| Compound | Space group | System | Functional | Calculated lowest direct bandgap [eV] | observed |
|---|---|---|---|---|---|
| triclinic InPS3Se | P1 | +1.5% uniaxial strain along [001] | DFT-PBEsol | 2.102 | - |
| monoclinic AlGa3TiO8 | Cm | at 15 GPa | DD-PBE0+SOC | 5.359 | - |
| Ba3Ga2O6 | I4/mmm | - | GW (G0W0@HSE06) | 3.322 | - |
| monoclinic InGaAlN3 | Cm | - | TM | 1.269 | - |
| orthorhombic LaGaO3 | Pnma | +1.2% shear strain between [100] and [010] | DFT-HSE06 | 5.591 | unstrained LaGaO3 (Pnma): band gap = 4.4 eV |
| orthorhombic Al4PAs3 | Pmm2 | -3% uniaxial strain along [001] | evGW@r²SCAN | 2.015 | - |
| triclinic TlHGeF6 | P1 | - | DFT-HSE06 | 6.415 | - |
| triclinic H2InCl5 | P1 | on the lattice of H2GaCl5 | r²SCAN+D3(BJ) | 3.947 | - |
| monoclinic Rb2MgThSe4 | P2/m | - | DFT-r2SCAN | 2.330 | - |
| hexagonal RbScO2 | P63/mmc | at 1.5 GPa | GW (G0W0@r²SCAN) | 6.088 | - |
| trigonal HgMg5S3Se3 | P3m1 | - | r²SCAN+D3(BJ) | 1.720 | - |
| orthorhombic CsPSSe2 | Immm | +0.8% uniaxial strain along [100] | MS1 | 2.009 | - |